At the hybrid DFT (HSE06) level, ordered Ga<sub>0.5</sub>Al<sub>0.5</sub>N [P4/mmm, No. 123] (+2% (100) biaxial strain, out-of-plane dimension fixed) shows a calculated bandgap of 2.17 eV. At the DFT (r2SCAN) level, RbZnScBr<sub>6</sub> [P312, No. 149] shows a ΔH<sub>f</sub> of -1.77 eV/atom. At the MN15-L level, HgSiAsH [P3m1] shows a m<sub>e</sub>* of 0.25 mₑ. At the hybrid DFT (HSE06) level, Sn<sub>5</sub>SSe<sub>2</sub>Te<sub>2</sub> [R3m, No. 160] shows a calculated bandgap of 0.36 eV. At the DFT (PBEsol) level, Al<sub>2</sub>PBi [I-42d, No. 122] (remark: doubtful) shows a m<sub>e</sub>* of 0.31 mₑ. According to PET-OMAD-S (machine-learned potential), FeB-type HfSi [Pnma] has a volume per atom of 16.7 Å³/atom. In experiments on HfSi (Pnma), the volume is 16.97 Å³/atom (diffraction). At the DFT (r2SCAN) level, Ta2ZrWC2 [P3m1] (on the lattice of Ta2NbWC2) shows an average nearest-neighbor distance of 2.165 Å and a Zr-site bond length averaged over the 3 nearest neighbours of 2.258 Å. At the DFT (PBEsol) level, HfTi<sub>2</sub>Hg<sub>3</sub> [P4/mmm, No. 123] shows a ΔH<sub>f</sub> of -0.11 eV/atom. According to PBEsol+D3, Cs<sub>2</sub>MgPbSe<sub>4</sub> [I-42m, No. 121] has a hole eff. mass (directional harmonic avg.) of 0.507 mₑ, a modulus of rigidity (Hill average) of 10.93 GPa, a VRH-averaged elastic modulus E of 28.15 GPa, a C11 of 40.05 GPa and a C12 of 10.10 GPa. According to HSE06+D3(BJ), Bi3S3O2 [I4/mmm] has a calculated minimum direct band gap of 0.738 eV. At the DFT (r2SCAN) level, CaAgSb [P6<sub>3</sub>mc, No. 186] shows a ΔH<sub>f</sub> of -0.80 eV/atom. At the DFT (PBEsol) level, RbScTe2 [P63/mmc] shows a ΔH<sub>f</sub> of -1.24 eV/atom.